Simulation summary

trigonal BaSi2 [P-3m1], at 2 GPa by PBEsol => average volume per atom 24 Å³ per atom; vs experimental value: BaSi2 (P-3m1) at ambient pressure: volume = 25.20 Å³/atom (diffraction)